Simulation summary

- orthorhombic Zr2PbBaO6 (space group Amm2): r2SCAN V/N 14.8 Å^3/atom
- orthorhombic ordered Zr0.5Ti0.5O2 (space group Cmmm), +0.5% (001) biaxial strain: PET-OMAD-S+D3(BJ) (machine-learned potential) V/N 11.4 Å^3/atom
- trigonal germanium(IV) selenide (space group P-3m1): rev-vdW-DF2 V/N 23.0 Å^3/atom
- face-centered cubic zinc metal: revPBE V/N 15.5 Å^3/atom [experiment: Zn (P63/mmc): volume 15.21 Å³/atom (diffraction)]